C4H5LiO2 (C2/c): calculated and measured properties

Volume. In the lab it is 9.87 Å³/atom (294 K, diffraction). Calculations give 9.1 Å³/atom with r2SCAN+rVV10.